First-principles data

crystal & space group & system & functional & remark & result & experiment \\
\hline
As$_{2}$CaK$_{2}$Mg & P$\bar{4}$m2 & Sn incorporated on the As sublattice, 1 out of 8 & DFT-LDA & doubtful: it includes the strain energy of another functional's geometry & substitution energy 2.05 eV & - \\
AgMgP & F$\bar{4}$3m & - & DFT (PBEsol) & - & bulk modulus 79 GPa & - \\
La$_{3}$N$_{2}$S & P$\bar{3}$m1 & - & r2SCAN meta-GGA & - & density of states within about 0.2 eV of the Fermi level 0.239 states/eV per atom & - \\
Al$_{4}$AuPdY$_{2}$(010) & Amm2 & 6.5 Å thick film & DFT (PBEsol) & - & surface energy 1.61 J/m2 & - \\
Cr$_{2}$HfN$_{5}$Zr$_{2}$(010) & C2/m & 8.9 Å thick film & r2SCAN meta-GGA & - & net magnetic moment 0.62 μB/atom & - \\
Ir$_{6}$ScV & P4/mmm & - & PET-OMat-S (machine-learned potential) & - & energy of mixing from VIr3 and ScIr3 in the Pm-3m structure -10.29 meV/atom & - \\
Ge$_{2}$Ni$_{6}$Si(10$\bar{1}$0) & P$\bar{6}$2m & 16.7 Å thick film & r2SCAN meta-GGA & - & density of states within about 0.2 eV of the Fermi level 0.430 states/eV per atom & - \\
Fe$_{2}$HfSi$_{2}$(010) & Pbcm & 6.9 Å thick film & vdW-DF-C09 & doubtful & density of states within about 0.2 eV of the Fermi level 0.523 states/eV per atom; spin polarisation near the Fermi level -1.84 %; largest spin moment on one atom 1.211 μB & - \\
AgF$_{3}$K & Pnma & - & r2SCAN meta-GGA & - & lattice constant a 6.158 Å; lattice constant b 8.536 Å; lattice constant c 6.029 Å; density 4.275 g/cm³; mean distance to the nearest neighbour 2.246 Å; shortest distance between two atoms 2.114 Å & a = 6.27, b = 8.3, c = 6.186 Å (powder, X-ray diffraction, on the paper's own axes) \\
Ag$_{2}$CdGeSe$_{2}$Te$_{2}$(110) & Fmm2 & 6.1 Å thick film & HSE06 hybrid DFT & - & ionization energy 5.74 eV & - \\
chalcopyrite AlCuS$_{2}$ & - & As incorporated on the Cu sublattice, 1 out of 10 & vdW-DF-cx & doubtful: it includes the strain energy of another functional's geometry & substitution energy 2.81 eV & - \\
NiPd$_{2}$Si$_{4}$ & C2/m & - & DFT-LDA & doubtful: it includes the strain energy of another functional's geometry & formation energy -0.43 eV/atom & - \\
CNb & P$\bar{6}$m2 & - & SevenNet-l3i5 (machine-learned potential) & - & volume 11.7 Å³/atom & CNb (Fm-3m): volume = 11.16 Å³/atom (diffraction) \\
CdZn5Te6 & R3 & neutral Te vacancy (site 3 of 4), 24-atom cell & DFT (PBEsol) & - & calculated widest gap near the Fermi level 1.343 eV; calculated gap between filled and empty levels 1.343 eV & - \\
In$_{2}$N$_{3}$Sc(010) & Immm & 4.6 Å thick film & DFT-LDA & - & ionization energy 4.56 eV & - \\
CrIr$_{3}$(111) & Pm$\bar{3}$m & 8.7 Å thick film & mBEEF & - & density of states within about 0.2 eV of the Fermi level 1.054 states/eV per atom; spin polarisation near the Fermi level 1.78 %; largest spin moment on one atom 2.830 μB & - \\
TiAl2Cl8 & C2/c & neutral Al vacancy, 44-atom cell & DD-PBE0 & - & calculated gap between filled and empty levels 2.577 eV; net spin moment of the cell 5 μB; largest spin moment on one atom 1.648 μB & - \\
AlCaMg & P$\bar{6}$2m & In incorporated on the Al sublattice (next to 6 Ca and 3 Mg), 1 out of 9 & optB86b-vdW & - & density of states within about 0.4 eV of the Fermi level 0.539 states/eV per atom & - \\
Mo$_{5}$Ta$_{2}$ & R$\bar{3}$m & - & EAM (force field) & - & bulk modulus 242 GPa & - \\
ordered Cd$_{0.5}$Hg$_{0.25}$Zn$_{0.25}$S & Pmm2 & neutral Zn on the Cd site, 32-atom supercell, referenced to the pure elements & r2SCAN meta-GGA & - & formation energy -0.27 eV & - \\
ordered InP$_{0.4}$As$_{0.2}$Sb$_{0.4}$(100) & Imm2 & 4.4 Å thick film & DFT (PBEsol) & - & surface energy 0.44 J/m2 & - \\
Cl$_{4}$KORu & C2/m & - & r2SCAN+D3(BJ) & - & density of states within about 0.4 eV of the Fermi level 0.514 states/eV per atom; spin polarisation near the Fermi level -43.02 %; largest spin moment on one atom 0.589 μB & - \\
Br$_{2}$Yb(001) & Pnnm & 10.6 Å thick film & DFT (PBEsol) & 4f levels left out & ionization energy 6.45 eV & - \\
keatite (O$_{2}$Si) & - & Fe incorporated on the Si sublattice (site 1 of 2), 1 out of 12 & DFT (PBEsol) & - & net spin moment of the cell 4 μB; largest spin moment on one atom 2.885 μB & - \\